formula & space group & case & functional & remark & result & expt. \\
\hline
CaTi$_{4}$S$_{8}$ & R$\bar{3}$m, #166 & ε_[11$\bar{2}$0] = +2%, uniaxial & DFT-PBE & - & mean transverse strain -0.472 % & - \\
Ge & Ia-3 & at 1 GPa & GFN1-xTB (tight binding) & - & lowest optical phonon at the zone centre (negative if imaginary) 73.85 cm⁻¹ & - \\
LaAgZn & P$\bar{6}$m2, #187 & ε_[11$\bar{2}$0] = +1%, uniaxial & RPBE & - & density of states within about 0.2 eV of the Fermi level 0.794 states/eV per atom; energy relative to the unstrained cell 0.355 meV/atom; uniaxial stress, positive in tension 0.580 GPa & - \\
titanium(III) oxide chloride & Pmmn, #59 & - & r2SCAN+D3(BJ) & - & volume 16.1 Å³/atom & volume 17.06 Å³/atom (diffraction) \\
Sc$_{3}$B$_{5}$N$_{8}$ & P3m1, #156 & lattice parameters set to Al$_{3}$B$_{5}$N$_{8}$ values & r2SCAN+D3(BJ) & - & theoretical band gap 0.00 eV & - \\
HfTa$_{2}$C$_{3}$ & C2/m, #12 & - & PET-OMAD-S (machine-learned potential) & - & energy relative to the P2/m order -9.926 meV/atom & - \\
SnGeSe$_{2}$ & - & nanosheet & DFT-PBE & without LO-TO splitting & top optical phonon 215 cm-1 & - \\
SnSi$_{7}$C$_{8}$ & R3m, #160 & - & DFT-PBE & doubtful: it includes the strain energy of another functional's geometry & energy of formation -0.05 eV/atom & - \\